W3MoS8 (P-6m2) (-1.2% biaxial strain in the (0001) plane) was studied in GFN1-xTB (tight binding), where its m_e* equals 0.99 m0.
When Au (P63/mmc) is measured, the volume is 17.77 Å³/atom (diffraction). hcp gold was studied in SevenNet-l3i5 (machine-learned potential), where its V/N equals 18.2 A^3/atom.
In the lab, BaSe (Fm-3m) shows a volume of 35.94 Å³/atom (diffraction). rock-salt barium monoselenide was studied in PBE+D4, where its V/N equals 36.0 A^3/atom.
Within PET-OMat-S (machine-learned potential), monoclinic Co2Ag3Ru (No. 10) is found to have a Voigt–Reuss–Hill shear modulus of 33.58 GPa, a polycrystalline Young's modulus (Hill) of 91.99 GPa, a VRH Poisson's ratio of 0.370, a polycrystalline P-wave velocity of 4.039 km s⁻¹, a polycrystalline shear wave velocity of 1.837 km s⁻¹ and a Debye temperature derived from elastic moduli of 249.5 K.
monoclinic Si4Ge3C (No. 6) was studied in PBEsol, where its V/N equals 18.3 A^3/atom.
In experiments on Cu3TaS4 (P-43m), the highest zone-centre phonon is 413 cm⁻¹ (nanostructure, Raman). Within PBE, sulvanite-type copper tantalum sulfide (remark: without LO-TO splitting) is found to have an ω_max(Γ) of 408 1/cm.
Within MACE-MPA-0+D3(BJ) (machine-learned potential), triclinic Cd3Br4Cl2 (No. 2) (under biaxial strain of -3.6% in the (100) plane) is found to have an E_strain of 13.97 meV/atom and an average in-plane normal stress (+ tensile, − compressive) of -2.406 GPa.
monoclinic Ta2TiVC4 (No. 10) (+2% biaxial strain in (010), no Poisson relaxation) was studied in PBEsol, where its mean nearest-neighbor separation equals 2.180 Å, its shortest Ta nearest-neighbour distance equals 2.206 Å and its distance from Ta to its farthest first-shell neighbor equals 2.237 Å.
Within PBE, α-zinc(II) chloride is found to have a Voigt–Reuss–Hill shear modulus of 5.04 GPa, a polycrystalline Young's modulus (Hill) of 12.29 GPa, a C11 of 12.31 GPa, a C12 of 0.66 GPa and a C13 of 7.86 GPa.
Within MACE-MPA-0 (machine-learned potential), tetragonal TiRhCoAl (No. 99) is found to have an incompressibility of 190 GPa.
Within PBEsol, cubic ScNi3 (No. 221) (in the unit cell of ScPd3) is found to have a C12 of 28.34 GPa, a C44 of 44.75 GPa, a largest local spin magnetic moment μ_spin of 0.221 μB, a VRH Poisson's ratio of 0.188, a polycrystalline P-wave velocity of 4.063 km s⁻¹ and a polycrystalline shear wave velocity of 2.519 km s⁻¹.
monoclinic CoPd3GeSi3 (No. 6) (under biaxial strain of -1% in the (001) plane) was studied in PBEsol, where its calculated band-gap energy equals 0.00 eV.
Within PBE, tetragonal La2NiAlO6 (No. 123) (5 GPa) (remark: doubtful) is found to have a magnetic moment of 0.04 μ_B/atom.
Within LDA, tetragonal CaMnO3 (calcium manganese oxide) (No. 140) is found to have a magnetic moment of 0.00 μ_B/atom.
Within vdW-DF-cx, tetragonal NiAg2Cu4 (No. 107) is found to have a formation energy per atom of 0.07 eV per atom.
orthorhombic ordered Hf0.75Ti0.25B (No. 65) (in the unit cell of Hf3TiC4) was studied in r2SCAN, where its density of electronic states g(E) within roughly 0.2 eV on either side of the Fermi level equals 0.428 states/eV per atom.
Within r2SCAN, monoclinic CoPt2PdSi4 (No. 6) is found to have a formation energy per atom of -0.60 eV per atom.
Within SCAN, alpha-MnTe (P63/mmc) (-3% biaxial strain in the (0001) plane, other dimensions held) is found to have a magnetic moment of 0.00 μ_B/atom.
In experiments on WSSe (alloy, P63/mmc), the optical gap is 1.77 eV (1 layer, micro-photoluminescence peak). trigonal WSSe (No. 156) was studied in HSE06@PBE, where its calculated E_g^dir equals 1.233 eV.
Within PBE+D3(BJ), trigonal SiSSe (No. 156) is found to have a lowest zone-centre optic mode frequency (negative when imaginary) of 177.8 1/cm and a direction-averaged optical dielectric constant of 8.631.
tetragonal Ca4P2O (No. 139) (+2.25% biaxial strain in (110), no Poisson relaxation) was studied in LDA, where its lowest zone-centre optic mode frequency (negative when imaginary) equals 87.80 1/cm, its direction-averaged optical dielectric constant equals 7.984 and its n_avg (long-wavelength limit, mean over directions) equals 2.826.
Within PBEsol, Sc2InGaN4 (P2/m) is found to have a formation energy per atom of -0.99 eV per atom.
Measurements on ZrO2 (tetragonal, P42/nmc) find a smallest direct gap of 5.87 eV (film, nanostructure, 5 nm layers in Al2O3 nanolaminate, Al2O3 absorption subtracted, optical transmission and reflection). ZrO2 (P42/nmc) (+3.6% biaxial strain in the (001) plane) was studied in PBEsol, where its calculated E_g^dir equals 3.362 eV.
Within AM05, tetragonal IrPt (No. 123) is found to have a density of electronic states g(E) within roughly 0.2 eV on either side of the Fermi level of 1.371 states/eV per atom and a Fermi-surface average of v_F of 4.576 10⁵ m/s.